Formula & Symmetry & System & Method & Remark & Result & measured \\
\hline
SrCa3Au4 & P3m1 & - & r²SCAN & - & electronic density of states near the Fermi level (within about 0.2 eV) 0.427 states/eV per atom; polycrystalline shear modulus in the Voigt-Reuss-Hill approximation 5.76 GPa; VRH-averaged elastic modulus E 16.29 GPa; second-order elastic constant C$_{11}$ 59.50 GPa; second-order elastic constant C$_{12}$ 49.28 GPa; second-order elastic constant C$_{13}$ 19.28 GPa & - \\
CdGd$_3$O & R$\bar{3}$m & - & HSE06 & - & electronic density of states near the Fermi level (within about 0.4 eV) 0.484 states/eV per atom; maximum spin magnetic moment on a single atom 7.092 Bohr magnetons & - \\
La$_4$SnPbO$_{10}$ & P2/m & +3% uniaxial strain parallel to [010] & r²SCAN & - & hole effective mass m$_h$* harmonically averaged over directions 1.895 m_0; strain energy 8.526 meV atom⁻¹; stress along the uniaxial loading direction (positive for tension) 6.502 GPa & - \\
NiTiO$_3$ & R3 & - & SevenNet-0 (machine-learned potential) & - & B$_0$ 134 GPa & - \\
Li$_5$Ir$_6$Al & Immm & lattice fixed to that of Mg$_5$Ir$_6$Al & r²SCAN & - & calculated electronic band gap 0.0 eV & - \\
Mg2Pt9Ni & P4/mmm & - & GGA-PBEsol & - & B$_0$ 231 GPa & - \\
Mn8N & Fm-3m & - & MACE-MPA-0 (machine-learned potential) & - & B$_0$ 157 GPa & - \\
CuGa$_2$AsS$_2$ & I$\bar{4}$m2 & - & GGA-PBEsol & - & formation energy from the elements -0.5 eV/atom & - \\
FeCo$_4$Ni$_8$ & C2/m & - & BEEF-vdW & - & net spin moment 1.1 Bohr magnetons per atom & - \\
SiH$_4$ & I$\bar{4}$3m & - & mBJ & - & energy at which optical absorption first reaches 10 per micrometre 9.743 eV; reflectance at 589 nm 2.349 %; n at 589 nm 1.362; k at 589 nm 0.000; n at 193 nm 1.481; k at 193 nm 0.000 & - \\
FeCo$_4$Ni$_3$ & Pmm2 & - & AM05 & - & electronic density of states near the Fermi level (within about 0.2 eV) 1.071 states/eV per atom; spin polarization P close to the Fermi level -69.64 %; maximum spin magnetic moment on a single atom 2.446 Bohr magnetons & - \\
ordered Hf$_{0.75}$Zr$_{0.25}$O$_2$ & I$\bar{4}$2m & biaxially strained by -2% in the (001) plane & GGA-PBEsol & - & hole effective mass m$_h$* harmonically averaged over directions 1.206 m_0; strain energy 16.68 meV atom⁻¹; mean in-plane stress σ$_∥$ (positive = tensile) -12.46 GPa & - \\
2H beta-CuCNS & - & -4.5% uniaxial strain parallel to [11$\bar{2}$0] & mBEEF & - & calculated minimum direct energy gap 2.704 eV & CuCNS (rhombohedral beta-CuCNS, R3m): smallest direct gap = 3.84 eV (film, UV-vis absorption) \\
dhcp Co & - & ferromagnetically ordered & LDA & - & calculated electronic band gap 0.0 eV & Co (A1, Fm-3m): band gap = 0 eV (metallic, no gap) \\
BaPbAl$_4$O$_8$ & Pm & - & DD-PBE0 & - & calculated minimum direct energy gap 6.980 eV & - \\
Cd$_2$ZnSe$_2$Te & I$\bar{4}$m2 & - & AM05 & - & elastic Debye temperature θ$_D$ 178.3 K & - \\
BaNiPb3 & I4mm & - & TPSS & - & electronic density of states near the Fermi level (within about 0.2 eV) 0.394 states/eV per atom & - \\
RbAgRuCl$_6$ & P312 & - & MACE-MPA-0 (machine-learned potential) & - & formation energy from the elements -1.0 eV/atom & - \\
BaLa$_2$PdO$_5$ & P4/mbm & - & r²SCAN & doubtful & electron effective mass 4.01 m_0 & - \\
KCdGeO$_3$F & P$\bar{6}$m2 & - & r²SCAN & - & formation energy from the elements -1.6 eV/atom & - \\
Cu$_8$Ti$_3$ & C2/m & - & TM & - & electronic density of states near the Fermi level (within about 0.4 eV) 0.678 states/eV per atom; spin polarization P close to the Fermi level 4.94 %; maximum spin magnetic moment on a single atom 0.338 Bohr magnetons & - \\
C$_{31}$H$_{27}$NO & P1 & biaxially strained by -1.2% in the (100) plane & HSE06+D3(BJ) & - & calculated electronic band gap 2.7 eV & - \\
orthorhombic AgCNS & - & biaxially strained by +1% in the (001) plane & HSE06 & - & calculated minimum direct energy gap 3.560 eV & - \\
CoPt7 & I4/mmm & -0.8% biaxial strain in the (001) plane & r²SCAN & - & net spin moment 0.5 Bohr magnetons per atom & - \\